Simulation summary

When O4 Pb1 Zr1 [I4₁/a] is calculated with PET-OMat-S (machine-learned potential) (remark: without LO-TO splitting), the highest-frequency Γ mode without LO–TO splitting is 620 1/cm.
We ran HSE06 on TaTi2SiC4 [P3m1] and found that its formation energy per atom is -0.18 eV atom⁻¹.
We ran LDA on WTi2Al [P42/mmc] (on the lattice of WMo2Al) and found that its near-Fermi-level density of states (DOS, window half-width ≈ 0.2 eV) is 1.405 states/eV per atom.
When Al2 Cu1 Na1 Se4 [I4̄] is calculated with PBEsol (remark: doubtful), the mh* (harmonic average over directions) is 0.637 m₀.
When rock-salt calcium monotelluride [Fm3̄m] is calculated with MS2, the calculated band gap is 1.89 eV. As measured, it has an optical gap of 4.1 eV.
When Al1 Ga1 Ru3 W1 [I4/mmm] is calculated with r2SCAN, the average volume per atom is 13.9 Å^3/atom.
When Au1 S2 Y1 [R3̄m] is calculated with r2SCAN (remark: without LO-TO splitting), the highest-frequency Γ mode without LO–TO splitting is 405 1/cm.
When Al1 B1 F4 [I4̄2m] (lattice parameters set to GaBF₄ values) is calculated with HSE06+BSE, the binding energy of the lowest Q = 0 exciton is 1.068 eV, the optical gap (lowest bright exciton) is 3.940 eV and the BSE refractive index at 589 nm is 1.855.
We ran PET-MAD-S 1.6 (machine-learned potential) on ordered AlSe₀.₅S₀.₅ [Pmn2₁] and found that its bulk modulus B is 36 GPa.
When ordered Sb₀.₅As₀.₅Bi₃ [R3m] is calculated with WC, the calculated band gap is 0.00 eV.
We ran GW (G₀W₀@r2SCAN) on ordered GaAs₀.₄Sb₀.₆ [Imm2] and found that its calculated direct gap Eg,dir is 0.849 eV.
When Al1 Cl8 Cu2 Sc1 [C2] is calculated with PET-OMat-S (machine-learned potential), the polycrystalline shear modulus in the Voigt-Reuss-Hill approximation is 4.93 GPa, the polycrystalline Young's modulus (Hill) is 11.48 GPa, the highest zone-center phonon frequency of the computed cell is 468.8 1/cm, the mixing energy relative to CuScCl₄ and CuAlCl₄ in the I4̄ structure is 0.373 meV atom⁻¹, the Hill-averaged Poisson ratio is 0.164 and the polycrystalline longitudinal elastic wave velocity vl is 2.283 km/s.
We ran HSE06 on ordered AgTe₀.₅S₀.₅ [Cmc2₁] and found that its formation energy per atom is -0.08 eV atom⁻¹.
When Al1 Ga2 Te3 [C2/m] (ε_[010] = +1.2%, uniaxial) is calculated with rVV10 (remark: without LO-TO splitting), the highest-frequency Γ mode without LO–TO splitting is 351 1/cm.
We ran r2SCAN on Bi1 Cu1 O1 Pd1 [P4/nmm] and found that its calculated band gap is 0.00 eV.
When Ni3 Ti2 [C2/m] is calculated with HSEsol (remark: doubtful: it relaxed to a cell whose proportions differ from the given one's by over 8%), the calculated band gap is 0.00 eV.
We ran PBEsol on Ge1 S1 Sc4 Se2 [P2/m] and found that its min. optical phonon freq. at Γ (imag. as negative) is 101.8 1/cm.
We ran r2SCAN on iron monoaluminide [Imma] (remark: without LO-TO splitting) and found that its highest-frequency Γ mode without LO–TO splitting is 379 1/cm.
When Ge3Si [R3m] (+2% biaxial strain in the (0001) plane) is calculated with rMS-RPBEl, the calculated band gap is 0.20 eV.
When Al7 Cu1 [Fmmm] (lattice parameters set to AgAl₇ values) is calculated with HSE06, the calculated band gap is 0.00 eV.
When Mg2ScSn [P4/mmm] is calculated with SOGGA, the min. optical phonon freq. at Γ (imag. as negative) is 145.3 1/cm.
When F6 Y1 Zr1 [Fm3̄m] (lattice parameters set to ScZrF₆ values) is calculated with r2SCAN, the near-Fermi-level density of states (DOS, window half-width ≈ 0.2 eV) is 0.721 states/eV per atom.
We ran PBEsol on In1 Pt1 V6 [Pm3̄] and found that its average volume per atom is 14.0 Å^3/atom.
We ran r2SCAN+rVV10 on Ba1 Br2 Cl2 In2 [C2/m] and found that its formation energy per atom is -1.67 eV atom⁻¹.
When K4 Pb1 Se2 Sn1 Te2 [Pm] is calculated with r2SCAN, the D_calc is 3.674 g/cc, the average nearest-neighbor distance is 2.967 Å, the unit-cell parameter a is 9.303 Å, the unit-cell parameter b is 4.525 Å, the c-axis lattice parameter is 9.855 Å and the β angle of the conventional unit cell is 102.7 degrees.
When N2 Sb2 Se1 Te1 [P1̄] is calculated with HSE06+D3(BJ) (remark: doubtful: the cell isn't fully relaxed), the calculated band gap is 1.22 eV.
We ran r2SCAN+D3(BJ) on La2 O1 S2 [P4/nmm] and found that its conduction-band effective mass is 0.46 m₀.
We ran BEEF-vdW on Al4 Cu1 Zn1 [I4₁/amd] and found that its formation energy per atom is -0.02 eV atom⁻¹.
When Br6 Na2 Sn1 Sr1 [R3] is calculated with MACE-MPA-0 (machine-learned potential), the min. optical phonon freq. at Γ (imag. as negative) is 44.99 1/cm.
We ran r2SCAN on In3GaS4Te2 [P1] and found that its mean high-frequency relative permittivity is 6.128 and its direction-averaged n(0) is 2.476.
When Au2 Ba1 P6 Si4 Sr1 [Pm] is calculated with optB88-vdW, the conduction-band effective mass is 0.66 m₀.
When Ge3 Hf1 O8 [Cmmm] is calculated with PBEsol, the ΘD (elastic) is 625.1 K.